crystal	space group	case	functional	remark	result	experimental value
Mg4Si3GeN8	P1, triclinic	-	SevenNet-0+D3(BJ) (machine-learned potential)	-	lowest zone-center optical phonon frequency (negative if imaginary) 179.7 cm⁻¹	-
lead hafnium oxide	Amm2, orthorhombic	-	HSE06@PBE	-	calculated VBM–CBM gap 3.7 eV	PbHfO3 (perovskite, Pbam): band gap = 3.4 eV (optical measurement)
Cd3Y2In3	P-6m2	-	DFT-PBEsol	-	crystallographic density D_x 6.927 g/cm3; nearest-neighbor distance averaged over all atoms 2.981 Å; a-axis lattice constant 5.118 Å; c-axis length 9.084 Å; mean first-shell distance at the Cd site 3.244 Å	-
CaPbTi2O6	P4/mmm	at 4 GPa	DFT-r2SCAN	-	calculated VBM–CBM gap 1.9 eV	-
NaLiClI	P4/mmm, tetragonal	-	DFT-PBEsol	-	formation energy -1.6 eV/atom	-
antifluorite dimagnesium plumbide	-	(001) in-plane biaxial strain of +1.5%	DFT-PBE	-	lowest zone-center optical phonon frequency (negative if imaginary) 158.3 cm⁻¹	-
NbW	P3m1, trigonal	-	DFT-PBEsol	-	formation energy 0.4 eV/atom	-
Zn2TiGeO6	R3, rhombohedral	-	rigid-ion Morse (force field)	-	G_VRH 79.89 GPa; VRH-averaged elastic modulus E 208.5 GPa; C11 356.8 GPa; C12 139.9 GPa; C13 82.92 GPa; C33 294.7 GPa	-
TiCo2PtSi4	Pm, monoclinic	-3% [100] uniaxial strain	DFT-PBE	-	cell volume per atom 14 A^3/atom	-
AuIn	R-3m, rhombohedral	-	DFT-PBE	doubtful: it relaxed to a cell whose proportions differ from the given one's by over 8%	cell volume per atom 22 A^3/atom	-
BST 50/50	P4/mmm, tetragonal	-	DFT-PBEsol	doubtful	harmonic mean of the directional hole effective masses 1.144 m_0	-
ZnPbCl6	R-3, rhombohedral	-	WC	doubtful: it includes the strain energy of another functional's geometry	formation energy -0.8 eV/atom	-
Li3CrP2O8	C2/m, monoclinic	-	PBE+U	-	maximum local spin moment 2.940 Bohr magnetons	-
aluminium orthophosphate	I-4, tetragonal	-	HSE06@PBE	-	calculated VBM–CBM gap 7.7 eV	AlPO4 (phase not stated): optical gap = 8.1 eV
Ag4CuAl5	P-6m2, hexagonal	[11-20]–[0001] shear strain: +3.38%	DFT (LDA)	-	density of states within about 0.2 eV of the Fermi energy 0.267 states/eV per atom; strain-induced change in total energy 2.331 meV per atom; shear stress τ 1.363 GPa	-
HfTiO4	P-4m2	at 12 GPa	DFT-r2SCAN	doubtful	harmonic mean of the directional hole effective masses 1.144 m_0	-
Ta2W3VC6	Cm, monoclinic	-	DFT-r2SCAN	-	cell volume per atom 11 A^3/atom	-
Sr2CuO2Br2	I4/mmm	+2.25% uniaxial strain along [001]	PBE+D3(BJ)	-	cell volume per atom 20 A^3/atom	unstrained Sr2CuO2Br2 (I4/mmm): volume = 19.50 Å³/atom (diffraction)
Na2LiS3	Amm2, orthorhombic	-	DFT-PBE	doubtful: it includes the strain energy of another functional's geometry	formation energy -0.8 eV/atom	-
CeGdCuO4	Cmcm, orthorhombic	-	DFT-HSE06	-	maximum local spin moment 6.873 Bohr magnetons	-
Ti2IrRuSi4	Pm, monoclinic	-	DFT-PBEsol	-	formation energy -0.6 eV/atom	-
Sc2PbZrO6	R32, rhombohedral	-	MACE-MPA-0 (machine-learned potential)	-	cell volume per atom 13 A^3/atom	-
trimanganese tellurate	R-3, rhombohedral	-1% [11-20] uniaxial strain	MACE-MPA-0 (machine-learned potential)	-	strain-induced change in total energy 0.549 meV per atom; stress along the uniaxial loading direction (positive for tension) -1.378 GPa	-
cadmium dichloride	-	atomically thin sheet	DFT-PBE	-	conduction band minimum below the vacuum level 4.2 eV	-